{"formula": "orthorhombic silicon disulfide", "sg": "Ibam, no. 72", "xc": "PBE+D3(BJ)", "calculated smallest direct gap [eV]": 3.003}
{"formula": "cubic cuprous oxide", "sg": "Pn-3m, no. 224", "case": "+3% shear, axes [001] and [110]", "xc": "LDA", "calculated smallest direct gap [eV]": 0.440, "measured": "unstrained Cu2O (Pn-3m): band gap 2.17 eV (300 K, direct)"}
{"formula": "fluorite CdF2", "sg": "Fm-3m", "case": "at 3 GPa", "xc": "HSE06@PBE", "calculated smallest direct gap [eV]": 5.674, "measured": "CdF2 (Fm-3m) at ambient pressure: smallest direct gap 8.7 eV"}
{"formula": "monoclinic In2AlGaO6", "sg": "Cm, no. 8", "xc": "RPBE", "calculated smallest direct gap [eV]": 1.645}